| crystal | symmetry | system | theory | remark | result | experimental value |
|---|---|---|---|---|---|---|
| FeB-type titanium monosilicide | Pnma | - | hybrid DFT (HSE06) | - | E_form -0.81 eV atom⁻¹ | formation enthalpy = -39.2 kcal/mol (298 K) |
| Ti3Nd2BaO10 | P21/m | - | HSEsol | it relaxed far from the starting structure | E_form -3.48 eV atom⁻¹ | - |
| monoclinic silver orthovanadate | - | with r2SCAN cell and atomic positions | hybrid DFT (HSE06) | - | calculated energy gap 2.04 eV | - |
| In3Ce | Pm-3m | - | r²SCAN+D4 | - | E_form -0.54 eV atom⁻¹ | formation enthalpy = -47.88 kcal/mol (AuCu3 type, 298 K, DTA) |
| spinel Cr2ZnSe4 | - | - | DFT-PBEsol | - | V/N 20.1 Å^3/atom | - |
| wurtzite beryllium oxide | - | - | revTPSS | without LO-TO splitting | top zone-centre optical mode 868 cm⁻¹ | highest zone-centre phonon = 1097 cm⁻¹ (bromellite, Raman) |
| monazite lanthanum phosphate | - | - | DFT-PBE | - | static relative permittivity 13.7 | static permittivity = 11.1 (ceramic, at microwave frequency) |
| rubidium tetrachlorocuprate | Cmce | - | r²SCAN+rVV10 | - | bulk elastic modulus 21 GPa | - |
| BaAg2SnS4 | I222 | - | r²SCANh | - | E_form -0.96 eV atom⁻¹ | - |
| B20 chromium monosilicide | - | - | vdW-DF3-opt2 | - | E_form -0.27 eV atom⁻¹ | formation enthalpy = -53.3 kJ/mol (298 K, Knudsen effusion mass spectrometry) |
| zinc-blende GaP | F-43m | - | vdW-DF-cx | - | isotropic shear modulus 51.8 GPa; polycrystalline elastic modulus E 128 GPa; aggregate Poisson's ratio 0.240; elastic constant C11 131 GPa; elastic constant C12 58.3 GPa; elastic constant C13 58.3 GPa | shear modulus = 56.5 GPa, Young's modulus = 140 GPa, Poisson's ratio = 0.307 (zincblende), C11 = 140.5 GPa (quoted from Yogurtcu et al. 1981), C12 = 62.53 GPa (single crystal, 300 K) |
| Rb4GeP4S12 | C2/c | - | MS2 | - | unit cell dimension a 12.576 Å; unit-cell parameter b 8.239 Å; length of lattice vector c 23.835 Å; angle β between lattice vectors a and c 101.17 deg | - |